HSE gives La2HfN2Te2 (I4/mmm) a computed energy band gap of 1.23 eV.
r²SCAN predicts that VRuP (Pnma, #62) has a magnetic moment of 0.00 μB/atom.
PBEsol+U+V predicts that FeCrVO₇ (R3, #146) (element: Fe) has an average U value from linear response theory of 6.89 eV, an average intersite interaction V with the ligands from linear-response theory of 1.63 eV and a PBEsol+U+V d-orbital weight at the VBM of 7 %.
DD-r²SCANH with spin-orbit coupling predicts that Rb₄OBr₂ (I4/mmm, #139) has a computed energy band gap of 3.56 eV.
GGA-PBE gives U4Ga13 (Im-3m) a magnetic moment of 0.00 μB/atom.
r²SCAN predicts that M'-YTaO₄ (P2/c, #13) has a magnetic moment of 0.00 μB/atom.
GGA-PBE gives CeCr₂Si₂N (P4/mmm, #123) a modulus of elasticity in shear of 114.5 GPa and a Young modulus of 278 GPa.
HSE predicts that Be₅Se₃S₂ (Cmc2₁, #36) has a computed minimum vertical gap between the valence and conduction bands of 4.33 eV, a mass per unit volume of 3.62 g/cc and a decomposition energy ΔEd (compound minus competing phases) of 13 meV atom⁻¹.
r²SCAN gives Cr₇Se₉Cl₃ (P1, #1) a formation enthalpy of -0.96 eV/atom.
r²SCAN gives MgAgSb (C2/m, #12) a computed energy band gap of 0.00 eV. In the lab, MgAgSb (I-4c2) shows a band gap of 0.16 eV (estimate from experiment).
r²SCAN+rVV10 predicts that YAuSe₂ (Pnnm, #58) has a mass per unit volume of 7.34 g/cc, a decomposition energy ΔEd (compound minus competing phases) of 70 meV atom⁻¹ and an E_coh of 4.72 eV/atom.
r²SCAN+U+rVV10 predicts that LiMnTiBr₆ (P1̄, #2) (remark: the magnetic order is undecided) has a largest site-resolved magnetic moment of 4.53 μB, a magnetisation μ0M of 0.30 T and a FM stabilisation energy against the most favourable competing order of 0.0 meV per magnetic atom.
PBE0 gives KNbF6 (F-43m) a computed minimum vertical gap between the valence and conduction bands of 8.67 eV, a mass per unit volume of 2.45 g/cc and a decomposition energy ΔEd (compound minus competing phases) of 72 meV atom⁻¹.
PBE0 gives KClO4 (I41/a) a computed minimum vertical gap between the valence and conduction bands of 8.52 eV, a mass per unit volume of 2.45 g/cc and a decomposition energy ΔEd (compound minus competing phases) of 85 meV atom⁻¹. In the lab, KClO4 (Pnma) shows a band gap of 6.0 eV (approximate value) and a density of 2520 kg/m³ (298 K).
r²SCAN+D4 gives SiPH₆I (R3m, #160) a magnetic moment of 0.00 μB/atom.
r²SCAN+U+rVV10 predicts that Mn4NCl5 (C2/m) has a FM stabilisation energy against the most favourable competing order of -126 meV per magnetic atom.